DFT results

## LiMgAlH6 (space group P321)
r²SCAN+rVV10 results
lattice thermal conductivity along the a axis at room temperature from the Boltzmann transport equation with r2SCAN: 10.40 W/m·K
r2SCAN lattice thermal conductivity κ_L in the b direction at room temperature from the phonon Boltzmann equation: 10.40 W/m·K
r2SCAN BTE lattice thermal conductivity along c at room temperature: 12.43 W/m·K
phonon MFP at 50% of cumulative κ_L at room temperature from the Boltzmann transport equation with r2SCAN: 55.8 nm
directionally averaged lattice thermal conductivity κ_l at room temperature for a monoisotopic composition (Peierls–Boltzmann equation, r2SCAN): 11.50 W/m·K
proportion of heat-carrying phonon scattering due to four-phonon interactions in an r2SCAN BTE calculation at room temperature: 4.4 %

## monoclinic Gd2O3 (space group No. 12)
DFT-r2SCAN results
remark: without scattering by spins
lattice thermal conductivity along the a axis at room temperature from the Boltzmann transport equation with r2SCAN: 3.04 W/m·K
r2SCAN lattice thermal conductivity κ_L in the b direction at room temperature from the phonon Boltzmann equation: 3.41 W/m·K
r2SCAN BTE lattice thermal conductivity along c at room temperature: 2.67 W/m·K
directionally averaged lattice thermal conductivity κ_l at room temperature for a monoisotopic composition (Peierls–Boltzmann equation, r2SCAN): 3.05 W/m·K
largest eigenvalue of κ_lat (r2SCAN, phonon BTE, T = 300 K): 3.41 W/m·K
experiment: Gd2O3 (Ia-3): thermal conductivity = 0.1 W/(cm K)

## KNdTe2 (space group R-3m)
r²SCAN+rVV10 results
lattice thermal conductivity along the a axis at room temperature from the Boltzmann transport equation with r2SCAN: 3.44 W/m·K
r2SCAN lattice thermal conductivity κ_L in the b direction at room temperature from the phonon Boltzmann equation: 3.44 W/m·K
r2SCAN BTE lattice thermal conductivity along c at room temperature: 1.81 W/m·K
phonon MFP at 50% of cumulative κ_L at room temperature from the Boltzmann transport equation with r2SCAN: 20.2 nm
directionally averaged lattice thermal conductivity κ_l at room temperature for a monoisotopic composition (Peierls–Boltzmann equation, r2SCAN): 2.96 W/m·K
proportion of heat-carrying phonon scattering due to four-phonon interactions in an r2SCAN BTE calculation at room temperature: 12.2 %

## rock-salt SrO (space group Fm-3m)
DFT-r2SCAN results
lattice thermal conductivity along the a axis at room temperature from the Boltzmann transport equation with r2SCAN: 13.44 W/m·K
r2SCAN lattice thermal conductivity κ_L in the b direction at room temperature from the phonon Boltzmann equation: 13.44 W/m·K
r2SCAN BTE lattice thermal conductivity along c at room temperature: 13.44 W/m·K
phonon MFP at 50% of cumulative κ_L at room temperature from the Boltzmann transport equation with r2SCAN: 101.2 nm
directionally averaged lattice thermal conductivity κ_l at room temperature for a monoisotopic composition (Peierls–Boltzmann equation, r2SCAN): 13.49 W/m·K
proportion of heat-carrying phonon scattering due to four-phonon interactions in an r2SCAN BTE calculation at room temperature: 11.7 %
experiment: thermal conductivity = 0.12 W/(cm K) (rocksalt, 298 K), thermal conductivity = 11 W/(m K) (rocksalt, 270 K)

## HgZn2Te3 (space group Cc)
DFT-r2SCAN results
lattice thermal conductivity along the a axis at room temperature from the Boltzmann transport equation with r2SCAN: 1.79 W/m·K
r2SCAN lattice thermal conductivity κ_L in the b direction at room temperature from the phonon Boltzmann equation: 1.52 W/m·K
r2SCAN BTE lattice thermal conductivity along c at room temperature: 1.92 W/m·K
phonon MFP at 50% of cumulative κ_L at room temperature from the Boltzmann transport equation with r2SCAN: 116.9 nm
directionally averaged lattice thermal conductivity κ_l at room temperature for a monoisotopic composition (Peierls–Boltzmann equation, r2SCAN): 1.77 W/m·K
proportion of heat-carrying phonon scattering due to four-phonon interactions in an r2SCAN BTE calculation at room temperature: 22.8 %

## Cu2SeSnTe3Zn (space group No. 8)
r²SCAN+rVV10 results
remark: without scattering by electrons
lattice thermal conductivity along the a axis at room temperature from the Boltzmann transport equation with r2SCAN: 8.32 W/m·K
r2SCAN lattice thermal conductivity κ_L in the b direction at room temperature from the phonon Boltzmann equation: 8.15 W/m·K
r2SCAN BTE lattice thermal conductivity along c at room temperature: 7.72 W/m·K
directionally averaged lattice thermal conductivity κ_l at room temperature for a monoisotopic composition (Peierls–Boltzmann equation, r2SCAN): 8.06 W/m·K
largest eigenvalue of κ_lat (r2SCAN, phonon BTE, T = 300 K): 8.33 W/m·K

## CdMg2S2Se (space group No. 36)
DFT-r2SCAN results
lattice thermal conductivity along the a axis at room temperature from the Boltzmann transport equation with r2SCAN: 5.91 W/m·K
r2SCAN lattice thermal conductivity κ_L in the b direction at room temperature from the phonon Boltzmann equation: 6.62 W/m·K
r2SCAN BTE lattice thermal conductivity along c at room temperature: 8.08 W/m·K
phonon MFP at 50% of cumulative κ_L at room temperature from the Boltzmann transport equation with r2SCAN: 152.4 nm
directionally averaged lattice thermal conductivity κ_l at room temperature for a monoisotopic composition (Peierls–Boltzmann equation, r2SCAN): 7.04 W/m·K
proportion of heat-carrying phonon scattering due to four-phonon interactions in an r2SCAN BTE calculation at room temperature: 12.0 %

## monoclinic GaTe (space group C2/m)
r²SCAN+rVV10 results
lattice thermal conductivity along the a axis at room temperature from the Boltzmann transport equation with r2SCAN: 2.22 W/m·K
r2SCAN lattice thermal conductivity κ_L in the b direction at room temperature from the phonon Boltzmann equation: 10.20 W/m·K
r2SCAN BTE lattice thermal conductivity along c at room temperature: 2.76 W/m·K
phonon MFP at 50% of cumulative κ_L at room temperature from the Boltzmann transport equation with r2SCAN: 66.0 nm
directionally averaged lattice thermal conductivity κ_l at room temperature for a monoisotopic composition (Peierls–Boltzmann equation, r2SCAN): 5.49 W/m·K
proportion of heat-carrying phonon scattering due to four-phonon interactions in an r2SCAN BTE calculation at room temperature: 8.5 %
experiment: thermal conductivity = 8 W/(m K) (single crystal, 300 K, laser flash)

## zinc-blende CdS
r²SCAN+rVV10 results
lattice thermal conductivity along the a axis at room temperature from the Boltzmann transport equation with r2SCAN: 12.83 W/m·K
r2SCAN lattice thermal conductivity κ_L in the b direction at room temperature from the phonon Boltzmann equation: 12.83 W/m·K
r2SCAN BTE lattice thermal conductivity along c at room temperature: 12.83 W/m·K
phonon MFP at 50% of cumulative κ_L at room temperature from the Boltzmann transport equation with r2SCAN: 140.6 nm
directionally averaged lattice thermal conductivity κ_l at room temperature for a monoisotopic composition (Peierls–Boltzmann equation, r2SCAN): 13.51 W/m·K
proportion of heat-carrying phonon scattering due to four-phonon interactions in an r2SCAN BTE calculation at room temperature: 34.9 %
experiment: CdS (P63mc): thermal conductivity = 20 W/(m K) (along c, 300 K); CdS (greenockite, P63mc): thermal conductivity = 14 W/(m K) (in the basal plane)

## LaO6PdSb (space group No. 149)
DFT-r2SCAN results
lattice thermal conductivity along the a axis at room temperature from the Boltzmann transport equation with r2SCAN: 10.18 W/m·K
r2SCAN lattice thermal conductivity κ_L in the b direction at room temperature from the phonon Boltzmann equation: 10.18 W/m·K
r2SCAN BTE lattice thermal conductivity along c at room temperature: 7.03 W/m·K
phonon MFP at 50% of cumulative κ_L at room temperature from the Boltzmann transport equation with r2SCAN: 34.4 nm
directionally averaged lattice thermal conductivity κ_l at room temperature for a monoisotopic composition (Peierls–Boltzmann equation, r2SCAN): 9.18 W/m·K
proportion of heat-carrying phonon scattering due to four-phonon interactions in an r2SCAN BTE calculation at room temperature: 4.4 %

## 2H-CuAlO2 (space group P63/mmc)
DFT-r2SCAN results
lattice thermal conductivity along the a axis at room temperature from the Boltzmann transport equation with r2SCAN: 55.53 W/m·K
r2SCAN lattice thermal conductivity κ_L in the b direction at room temperature from the phonon Boltzmann equation: 55.53 W/m·K
r2SCAN BTE lattice thermal conductivity along c at room temperature: 80.00 W/m·K
phonon MFP at 50% of cumulative κ_L at room temperature from the Boltzmann transport equation with r2SCAN: 75.0 nm
directionally averaged lattice thermal conductivity κ_l at room temperature for a monoisotopic composition (Peierls–Boltzmann equation, r2SCAN): 64.66 W/m·K
proportion of heat-carrying phonon scattering due to four-phonon interactions in an r2SCAN BTE calculation at room temperature: 7.0 %
experiment: CuAlO2 (delafossite, R-3m): thermal conductivity = 3.5 W/(m K) (298 K)

## CaFeTeO6 (space group C2)
DFT-r2SCAN results
remark: without scattering by spins
lattice thermal conductivity along the a axis at room temperature from the Boltzmann transport equation with r2SCAN: 9.30 W/m·K
r2SCAN lattice thermal conductivity κ_L in the b direction at room temperature from the phonon Boltzmann equation: 9.05 W/m·K
r2SCAN BTE lattice thermal conductivity along c at room temperature: 4.58 W/m·K
directionally averaged lattice thermal conductivity κ_l at room temperature for a monoisotopic composition (Peierls–Boltzmann equation, r2SCAN): 7.73 W/m·K
largest eigenvalue of κ_lat (r2SCAN, phonon BTE, T = 300 K): 9.31 W/m·K

## Al2GeSe (space group No. 122)
DFT-r2SCAN results
lattice thermal conductivity along the a axis at room temperature from the Boltzmann transport equation with r2SCAN: 22.81 W/m·K
r2SCAN lattice thermal conductivity κ_L in the b direction at room temperature from the phonon Boltzmann equation: 22.81 W/m·K
r2SCAN BTE lattice thermal conductivity along c at room temperature: 21.65 W/m·K
phonon MFP at 50% of cumulative κ_L at room temperature from the Boltzmann transport equation with r2SCAN: 226.1 nm
directionally averaged lattice thermal conductivity κ_l at room temperature for a monoisotopic composition (Peierls–Boltzmann equation, r2SCAN): 23.86 W/m·K
proportion of heat-carrying phonon scattering due to four-phonon interactions in an r2SCAN BTE calculation at room temperature: 9.4 %

## AsInSe (space group No. 62)
r²SCAN+rVV10 results
lattice thermal conductivity along the a axis at room temperature from the Boltzmann transport equation with r2SCAN: 4.19 W/m·K
r2SCAN lattice thermal conductivity κ_L in the b direction at room temperature from the phonon Boltzmann equation: 10.93 W/m·K
r2SCAN BTE lattice thermal conductivity along c at room temperature: 0.93 W/m·K
phonon MFP at 50% of cumulative κ_L at room temperature from the Boltzmann transport equation with r2SCAN: 49.4 nm
directionally averaged lattice thermal conductivity κ_l at room temperature for a monoisotopic composition (Peierls–Boltzmann equation, r2SCAN): 5.39 W/m·K
proportion of heat-carrying phonon scattering due to four-phonon interactions in an r2SCAN BTE calculation at room temperature: 9.5 %

## Cu4FeGe2S7 (space group No. 5)
DFT-r2SCAN results
remark: without scattering by spins
lattice thermal conductivity along the a axis at room temperature from the Boltzmann transport equation with r2SCAN: 7.39 W/m·K
r2SCAN lattice thermal conductivity κ_L in the b direction at room temperature from the phonon Boltzmann equation: 7.01 W/m·K
r2SCAN BTE lattice thermal conductivity along c at room temperature: 7.15 W/m·K
directionally averaged lattice thermal conductivity κ_l at room temperature for a monoisotopic composition (Peierls–Boltzmann equation, r2SCAN): 7.20 W/m·K
largest eigenvalue of κ_lat (r2SCAN, phonon BTE, T = 300 K): 7.54 W/m·K

## LaMnO6Sb (space group No. 149)
DFT-r2SCAN results
remark: without scattering by spins
lattice thermal conductivity along the a axis at room temperature from the Boltzmann transport equation with r2SCAN: 8.99 W/m·K
r2SCAN lattice thermal conductivity κ_L in the b direction at room temperature from the phonon Boltzmann equation: 8.99 W/m·K
r2SCAN BTE lattice thermal conductivity along c at room temperature: 7.04 W/m·K
directionally averaged lattice thermal conductivity κ_l at room temperature for a monoisotopic composition (Peierls–Boltzmann equation, r2SCAN): 8.36 W/m·K
largest eigenvalue of κ_lat (r2SCAN, phonon BTE, T = 300 K): 8.99 W/m·K